Simulation summary

At the derived from HSE06, and from the study of doping limits (r2SCAN+rVV10, against HSE06's band edges) level, Hg2Cd2ZnTe5 in I-4m2 shows a Fermi energy range ΔEF between the two doping limits of 1.33 eV. At the r2SCAN level, Sr3ZnNb2O9 in P-3m1 shows a crystal density of 5.62 g/cc, a signed distance to the hull of all other phases (positive above) of -6 meV atom⁻¹ and a cohesion energy of 6.00 eV per atom. Measurements on Sr3ZnNb2O9 (P-3m1) find a density of 5.667 g/cm³ (1:2 ordered hexagonal perovskite, theoretical density from lattice parameters). According to RPBE, the (10-10) facet of Ti3AlC2 MAX phase (slab: large) has an adsorption energy of OH calculated with the RPBE functional of -1.669 eV. At the r2SCAN level, LTA-type zeolite SiO2 shows a crystal density of 1.42 g/cc, a signed distance to the hull of all other phases (positive above) of 25 meV atom⁻¹ and a cohesion energy of 6.45 eV per atom. As measured, SiO2 (hexagonal quartz-like) has a density of 2.65 g/cm³. As measured, SiO2 (α-quartz, P3121) has a cohesive energy of 6.3861 eV per atom (0 K). According to r2SCAN, SrMg2N2 in P-3m1 has a calculated bandgap of 2.43 eV. According to r2SCAN, NpIn3 in Pm-3m has a highest magnetic moment on any atom of 3.84 μ_B, a spontaneous magnetization of 0.00 T and an abs(P(EF)) of 0.00 %. Experimentally, it has an ordered moment of 1.5 μB (for Np, 4 K, Mössbauer spectroscopy). According to HSE06, as a correction to r2SCAN+rVV10, the (0001) facet of Tl2ZrI6 in R-3 has a HSE06 ionization potential of 6.52 eV and an EA (HSE06) of 4.01 eV. At the r2SCAN level, GaAl3O6 in R-3 shows a modulus of rigidity (G) of 145 GPa and a Young's modulus E of 366 GPa.